RhCuAl2 (P4/mmm) / DFT-PBEsol / mass per unit volume 7.012 g cm⁻³ / average nearest-neighbor distance ⟨dNN⟩ 2.568 Å / cell length a 2.963 Å / c 5.946 Å / ⟨dNN⟩ (Rh site, 12-fold coordination) 2.701 Å
PtPd₂V (P4/mmm) / DFT-r2SCAN / mass per unit volume 13.04 g cm⁻³ / average nearest-neighbor distance ⟨dNN⟩ 2.729 Å / mean bond length at the Pt site for 12-fold coordination 2.744 Å / mean bond length at the Pd site for 12-fold coordination 2.744 Å
Cu₃RhPt₂ (P4/mmm) / DFT-r2SCAN / mass per unit volume 14.24 g cm⁻³ / average nearest-neighbor distance ⟨dNN⟩ 2.620 Å / cell length a 2.733 Å / c 10.67 Å / ⟨dNN⟩ (Rh site, 12-fold coordination) 2.648 Å
Al₂InScN₄ (I-4) / DFT-r2SCAN / mass per unit volume 4.476 g cm⁻³ / average nearest-neighbor distance ⟨dNN⟩ 1.958 Å / cell length a 4.698 Å / c 9.068 Å / ⟨dNN⟩ (Sc site, 4-fold coordination) 2.104 Å
Al2AsSbO8 (Cmmm) / DFT-HSE06 / mass per unit volume 5.510 g cm⁻³ / average nearest-neighbor distance ⟨dNN⟩ 1.859 Å / cell length a 6.140 Å / lattice parameter b 6.383 Å / c 5.824 Å / ⟨dNN⟩ (As site, 6-fold coordination) 1.836 Å
Mg6Al2N (Fm-3m) / DFT-r2SCAN / mass per unit volume 2.184 g cm⁻³ / average nearest-neighbor distance ⟨dNN⟩ 2.336 Å / cell length a 8.663 Å / ⟨dNN⟩ (Al site, 12-fold coordination) 3.063 Å
K2NiF4-type CrSr₂O₄ / DFT-PBEsol / mass per unit volume 5.488 g cm⁻³ / average nearest-neighbor distance ⟨dNN⟩ 2.072 Å / cell length a 3.752 Å / c 12.52 Å / ⟨dNN⟩ (Sr site, 9-fold coordination) 2.618 Å [experimental value: a = 3.819, c = 12.505 Å (powder XRD)]
AlAg₄Sc (F-43m) / DFT-r2SCAN / mass per unit volume 7.524 g cm⁻³ / average nearest-neighbor distance ⟨dNN⟩ 2.853 Å / cell length a 7.631 Å / ⟨dNN⟩ (Ag site, 6-fold coordination) 2.698 Å